DFT results

Q: What does GW (G0W0@PBEsol) give for GeZrN2 (R-3m)?
A: The calculated bandgap is 0.42 eV.

Q: What does HSE06 give for diamond cubic Si (Fd-3m)?
A: The calculated bandgap is 1.16 eV.
Experimentally, it has a band gap of 1.12 eV (adamantine, 300 K).

Task: estimate the HSEsol result for TiSiC2 (Cm) ((001) biaxial strain, ε_∥ = +1.6%, ε_⊥ = 0).
Answer: calculated bandgap 1.65 eV

Task: estimate the PBE0 result for GeO2 (P4_12_12).
Answer: calculated bandgap 6.27 eV
Measurements on GeO2 (rutile, P42/mnm) find a band gap of 4.68 eV.

Q: What does MS2 give for Li6NBr3 (C2/m)?
A: The calculated bandgap is 2.74 eV.

Q: What does PBE give for ordered Hf0.75Zr0.25Se2 (Amm2) ((001) in-plane biaxial strain of -1.5%) (remark: doubtful: so small a gap may close between the k-points)?
A: The calculated bandgap is 0.02 eV.

Task: estimate the GW (G0W0@PBE) result for tetragonal PbTiO3 (P4mm).
Answer: calculated bandgap 3.53 eV

Q: What does GW (G0W0@PBEsol) give for TiBaO2S (P4/mmm)?
A: The calculated bandgap is 1.70 eV.

Q: What does HSEsol give for a sheet of MoWS4 (+4.5% uniaxial strain in its plane, at right angles to a shortest lattice vector)?
A: The calculated bandgap is 1.88 eV.

Task: estimate the HSE06@PBE result for ordered Hf0.5Zr0.5O2 (P2_1/c).
Answer: calculated bandgap 5.69 eV

Q: What does HSE06@PBE give for theta-Al2O3?
A: The calculated bandgap is 6.49 eV.
Measurements on it find a band gap of 7.4 eV (θ).

Q: What does r2SCAN give for Ru2TaTi (P4/mmm) (under an applied pressure of 4 GPa)?
A: The calculated bandgap is 0.00 eV.

Task: estimate the WC result for HfN (P6_3/mmc) (initial structure: P63/mmc).
Answer: calculated bandgap 0.00 eV
Experiment gives HfN (Fm-3m) a band gap of 0 eV (a metal, no gap).

Task: estimate the r2SCAN result for NaCl-type ScS ((001) in-plane biaxial strain of +2%).
Answer: calculated bandgap 0.00 eV
In experiments on unstrained ScS (Fm-3m), the band gap is 0 eV (metallic, no gap).

Q: What does GW (G0W0@PBE) give for CuAu-ordered Al0.5Ga0.5N?
A: The calculated bandgap is 4.07 eV.

Task: estimate the vdW-DF-cx result for GeTiO3 (Pm-3m).
Answer: calculated bandgap 2.03 eV

Q: What does RPBE give for TiZrPb2O6 (Pmm2) ((010) in-plane biaxial strain of +1.5%)?
A: The calculated bandgap is 2.34 eV.

Task: estimate the PBE result for SnZrPb2O6 (I4mm) (at the lattice parameters of Pb2ZrTiO6).
Answer: calculated bandgap 2.41 eV

Q: What does PBE+D3(BJ) give for ordered ZrS1.75Se0.25 (Pm)?
A: The calculated bandgap is 0.66 eV.

Task: estimate the GW (G0W0@PBE) result for AlGa5P6 (Cm).
Answer: calculated bandgap 2.12 eV

Task: estimate the PBEsol result for TiSnPb2O6 (Pmm2) (+2.25% [100]/[001] shear strain).
Answer: calculated bandgap 1.86 eV

Q: What does PBEsol give for AgTa3 (Pm-3m)?
A: The calculated bandgap is 0.00 eV.

Task: estimate the r2SCAN result for NaH2N (I-4).
Answer: calculated bandgap 2.51 eV

Task: estimate the HSE06@PBE result for beta-TaNO (P2_1/c) (+1.5% strain applied along the [100] axis).
Answer: calculated bandgap 3.38 eV
When unstrained TaNO (P21/c) is measured, the band gap is 2.4 eV (powder, diffuse reflectance).